Computed values

Compound; Space group; Case; Method; Incompressibility [GPa]; lab value
InGaSb2; P3m1; -; PBE; 39; -
TiMoN2; P4/mmm; -; MACE-MPA-0 (machine-learned potential); 280; -
tin (Sn); Pm-3m, cubic; -; optB88-vdW; 38; Sn (β (white tin), I41/amd): bulk modulus 54.18 GPa
Na3PS2Se2; Fmm2, orthorhombic; -; PBE; 21; -
Zn3SeTe2; Cmc21, orthorhombic; -; SevenNet-l3i5 (machine-learned potential); 48; -
wurtzite silicon carbide; -; -; SevenNet-l3i5 (machine-learned potential); 216; SiC (phase not stated): bulk modulus 224 GPa
BaBC7; Amm2; -; PET-OMAD-S (machine-learned potential); 126; -
cadmium mercury zinc telluride CdHgZnTe3; P3m1, trigonal; -; PET-OMAD-S (machine-learned potential); 43; -
intermetallic TiNbCoAl5; P4/mmm, tetragonal; -; PBE; 126; -
cadmium zinc sulfide CdZnS2; P-4m2, tetragonal; fixed CdZnSe2 cell; PET-MAD-S 1.6 (machine-learned potential); 33; -
C; Fd-3m; -; LDA; 466; bulk modulus 442 GPa (diamond, ultrasonic measurement)
Fe3SbO7; R3m; -; CHGNet 0.3.0 (machine-learned potential); 87; -